First-principles data

According to GGA-PBE, Mn2AlB2 MAB phase (Cmmm) (-2.4% uniaxial strain along [100]) has an atomic volume of 9 A^3/atom. Experimentally, unstrained Mn2AlB2 (Cmmm) has a volume of 9.35 Å³/atom (diffraction). According to r²SCAN, CsCl-type cesium fluoride (Pm-3m) has an atomic volume of 24 A^3/atom. Experimentally, CsF (Fm-3m) has a volume of 27.11 Å³/atom (diffraction). According to GGA-PBEsol, hexagonal MoP (molybdenum phosphide) (P63/mmc) (under biaxial strain of +3% in the (0001) plane) has a lattice constant a of 3.290 angstrom, a c-axis lattice parameter of 6.274 angstrom, a theoretical density of 7.167 g/cm^3, an average distance from each atom to its closest neighbor of 2.463 angstrom, a d_min(Mo–first shell) of 2.463 angstrom and a maximum first-shell bond length around molybdenum of 2.463 angstrom. When unstrained MoP (P-6m2) is measured, the density is 7.5 g/cm³. According to GGA-PBE, rhombohedral HgZnSn2O6 (R3) (remark: doubtful) has a direction-averaged hole mass m_h (harmonic mean) of 2.809 m_e. According to GGA-PBEsol, B2 silver bromide has a formation energy of -0.2 eV per atom. In experiments on AgBr (Fm-3m), the formation enthalpy is -101 kJ/mol (298 K). At the LDA level, tetragonal Au2Ag3Cu3 (P4mm) (remark: doubtful) shows an average DOS within approximately ±0.2 eV of the Fermi level of 0.228 states/eV per atom. At the MACE-MPA-0 (machine-learned potential) level, monoclinic ordered Ge0.875Sn0.125 (Cm) shows a bulk modulus K of 67 GPa. At the PET-OMat-S (machine-learned potential) level, orthorhombic YGaAlN3 (Imm2) (under biaxial strain of +1.6% in the (001) plane) shows an atomic volume of 11 A^3/atom. At the r²SCAN level, orthorhombic Nb2VW3 (Cmmm) shows an average DOS within approximately ±0.2 eV of the Fermi level of 0.676 states/eV per atom. According to GGA-PBEsol, Mg2Pb2TeSe3 (R3m) has a theoretical density of 5.083 g/cm^3, an average distance from each atom to its closest neighbor of 2.696 angstrom, a lattice constant a of 4.423 angstrom, a c-axis lattice parameter of 47.88 angstrom and a mean distance d_avg of the 4 nearest atoms from the Pb site of 2.961 angstrom. At the GGA-PBEsol level, tetragonal Ag6InSi (P4/mmm) (under biaxial strain of +0.5% in the (001) plane) shows an average DOS within approximately ±0.2 eV of the Fermi level of 0.284 states/eV per atom, an E_strain of 0.018 meV atom⁻¹ and an avg. in-plane stress (+ = tension) of 0.452 GPa. According to GGA-PBE, trigonal Li2SbOF5 (P31) (remark: doubtful) has a direction-averaged hole mass m_h (harmonic mean) of 5.278 m_e. At the r²SCAN+rVV10 level, trigonal RhCo2 (P-3m1) shows an average DOS within approximately ±0.2 eV of the Fermi level of 1.010 states/eV per atom, a ⟨v_F⟩ of 3.663 10⁵ m/s, a spin polarization near the Fermi level of -68.99 % and a largest atomic spin magnetic moment of 1.970 μB. According to GGA-PBE, FeSi-type manganese monosilicide (under uniaxial strain of +2% in the [110] direction) has a net magnetization of 0.5 μB/atom. Measurements on unstrained MnSi (P213) find a saturation moment per atom of 0.2 μB (magnetization measurement). At the WC level, a 2D sheet of GeTe (germanium telluride) shows an electron affinity χ of 3.5 eV. At the AM05 level, a 2D sheet of ZrSe2 (zirconium diselenide) shows a calculated min. direct gap of 1.074 eV.